Calculated properties

[revPBE] Mn2SO4 [P2/c, #13]: calculated band gap = 0.52 eV
[PBE] Li2PbPBi [P4mm, #99]: near-Fermi-level density of states (DOS, window half-width ≈ 0.2 eV) = 0.369 states/eV per atom
[PET-OMat-S (machine-learned potential)] ZrMoN2 [P-3m1, #164]: GH = 147.0 GPa, Hill Young's modulus EH = 370.8 GPa, c11 = 393.0 GPa, c12 = 121.2 GPa, c13 = 213.4 GPa, c33 = 514.5 GPa
[PBE] RhIr2 [P-3m1]: crystal density = 18.83 g/cc, average distance from each atom to its closest neighbor = 2.721 Å, cell parameter a = 2.725 Å, c-axis lattice parameter = 6.681 Å, average nearest-neighbor distance at the 12-coordinate Ir site = 2.725 Å
[PBE] PbSi5C5Sn [P3, #143]: calculated minimum direct band gap = 1.515 eV
[PBE+D3(BJ)] Ti5AlI2 [I4/mmm, #139], -2% uniaxial strain along [001] (remark: doubtful: the average over energy may be far from the value at the Fermi level itself, and can even change the other way): near-Fermi-level density of states (DOS, window half-width ≈ 0.2 eV) = 1.022 states/eV per atom
[GFN1-xTB (tight binding)] tungsten trisulfide [P6/mmm, #191]: volume = 27.6 Å^3/atom
[PBE+U] LiV3Fe2O8 [R3m]: largest atomic spin magnetic moment = 4.280 μB
[r2SCAN] Ca3HfTi2O9 [P-3m1, #164]: volume = 12.2 Å^3/atom
[MACE-MPA-0+D3(BJ) (machine-learned potential)] Ba3ZrHf2O9 [Cmmm, #65] (remark: without LO-TO splitting): highest Γ-point phonon frequency = 760 cm-1
[MACE-MPA-0 (machine-learned potential)] silica [Pccn, #56], +0.8% biaxial strain in the (100) plane: total energy per atom referenced to zero strain = 1.126 meV per atom, average in-plane stress (tensile positive) = 1.613 GPa
[r2SCAN] V5B2Si [I4/mcm], -0.8% biaxial strain in the (100) plane: near-Fermi-level density of states (DOS, window half-width ≈ 0.4 eV) = 0.426 states/eV per atom, total energy per atom referenced to zero strain = 2.537 meV per atom, average in-plane stress (tensile positive) = -4.520 GPa
[LDA] InGa2PBi2 [I-4m2, #119], +1.5% biaxial strain in the (001) plane: near-Fermi-level density of states (DOS, window half-width ≈ 0.2 eV) = 0.154 states/eV per atom
[r2SCAN] SnZr2CGe2 [I-4m2, #119] (remark: doubtful: it includes the strain energy of another functional's geometry): ΔHf = -0.06 eV atom⁻¹
[PBEsol] CdZn2S3 [P3m1, #156], -0.8% biaxial strain in the (0001) plane: out-of-plane strain normal to (0001) = 0.555 %
[HSE06@PBE] polar orthorhombic zirconia: calculated minimum direct band gap = 6.070 eV; vs experiment: ZrO2 (monoclinic, P21/c): smallest direct gap 5.3 eV (electron energy loss spectroscopy)